Computed values

crystal & space group & case & functional & remark & result & experiment \\
\hline
CoCuInSb & P2/m & +0.8% [010] uniaxial strain & r2SCAN & - & unit cell dimension a 5.025 angstrom; lattice parameter b 3.998 angstrom; unit-cell edge length c 7.026 angstrom; ρ 8.452 g cm⁻³; average nearest-neighbor distance 2.553 angstrom; minimum first-shell distance around Cu 2.512 angstrom & - \\
SrPd2In & R-3m & - & PBEsol & - & DOS near EF (about ±0.2 eV) 0.492 states/eV per atom; E − E(P63/mmc) 4.33 meV atom⁻¹ & - \\
NiSe2 (nickel diselenide) & Pbca & - & r2SCAN+rVV10 & - & DOS near EF (about ±0.4 eV) 0.646 states/eV per atom; E − E_pyrite 0.960 meV atom⁻¹ & - \\
MgZnGeSiAs4 & I-4 & +2.4% [110] uniaxial strain & PBEsol & - & volume per atom 23.2 A^3/atom & - \\
Pb2NbTaO6 & P4/mmm & under 4 GPa & PBEsol & - & DOS near EF (about ±0.2 eV) 0.408 states/eV per atom & - \\
HfAlCN & P3m1 & - & vdW-DF-C09 & doubtful: the gap is so narrow that the bands may be crossed or inverted & calculated minimum direct band gap 0.226 eV & - \\
ordered AlP0.25As0.75 & Amm2 & - & WC & - & calculated band gap 1.18 eV & - \\
NiAu2 & I4/mmm & - & r2SCAN & - & ρ 16.51 g cm⁻³; average nearest-neighbor distance 2.637 angstrom & - \\
SiC (silicon carbide) & P3m1 & - & r2SCANh & - & volume per atom 10.6 A^3/atom & SiC (R3m): volume 10.33 Å³/atom (diffraction) \\
Sc2Hf2Pd9Pt3 & I4/mmm & - & WC & doubtful: it includes the strain energy of another functional's geometry & formation enthalpy -0.97 eV per atom & - \\
Pd3In2Sn3 & R-3m & - & LDA & - & DOS near EF (about ±0.2 eV) 0.377 states/eV per atom & - \\
LaLuPBi & R3m & - & r2SCAN & - & DOS near EF (about ±0.2 eV) 0.155 states/eV per atom; average electron speed at the Fermi level 5.407 10⁵ m/s & - \\
Nb2Ru3Co & R-3m & - & MACE-MPA-0 (machine-learned potential) & - & bulk elastic modulus 235 GPa & - \\
TaTiNb5Pd & Immm & +1.2% [100] uniaxial strain & BEEF-vdW & - & volume per atom 17.6 A^3/atom & - \\
CaMoSe4 & I41/a & - & LC-ωPBE & - & calculated band gap 4.93 eV & - \\
Lu3CoO & R-3c & - & r2SCAN & - & DOS near EF (about ±0.2 eV) 0.851 states/eV per atom & - \\
PtNiGe2 & Pm & +2.4% biaxial strain in the (100) plane & r2SCAN & - & DOS near EF (about ±0.4 eV) 0.293 states/eV per atom; strain energy Es 11.34 meV atom⁻¹; mean in-plane stress σ∥ (positive = tensile) 4.975 GPa & - \\
Rh3Zn & Imm2 & - & rMS-RPBEl & - & DOS near EF (about ±0.2 eV) 0.653 states/eV per atom; average electron speed at the Fermi level 4.356 10⁵ m/s & - \\
Ti2Ru6C & Fm-3m & - & mBEEF & - & volume per atom 13.0 A^3/atom & - \\
C22F14 & C2/m & at 8 GPa & r2SCAN+D3(BJ) & without LO-TO splitting & highest phonon wavenumber at q = 0 (without LO–TO splitting) 2346 1/cm & - \\
NiPdSi2 & P4mm & - & r2SCAN & - & DOS near EF (about ±0.2 eV) 0.269 states/eV per atom; average electron speed at the Fermi level 6.637 10⁵ m/s & - \\
Sn2Se3Te & P3m1 & - & TPSS & - & DOS near EF (about ±0.2 eV) 0.516 states/eV per atom & - \\
Sn2MnSe3S3 & Cm & under biaxial strain of +1% in the (001) plane & r2SCAN+rVV10 & - & magnetic moment 0.33 μB/atom & - \\
baddeleyite-type titanium dioxide & P21/c & +3% [010] uniaxial strain & PET-OMat-S (machine-learned potential) & - & strain energy Es 6.561 meV atom⁻¹; σ_uniaxial (tensile > 0) 7.067 GPa & - \\